In experiments on Zr5Sn3C (P63/mcm), the volume is 19.82 Å³/atom (diffraction). With DFT-PBE, we obtain for zirconium tin carbide (Zr5Sn3C) (P63/mcm) a cell volume per atom of 20.4 Å^3/atom.
Calculations on rubidium potassium aluminum fluoride (Rb2KAlF6) (Fm-3m) with DFT (r2SCAN) yield an E_f of -3.44 eV/atom.
With r2SCAN+D3, we obtain for MgSi(OH)6 (R3) a net spin moment of 0.00 μB per atom.
Calculations on sodium lithium oxide (NaLiO) (Pnma) with the RPA on the volume (on PBEsol's orbitals) yield an equilibrium volume V0 within the random phase approximation (RPA) of 9.89 Å^3/atom.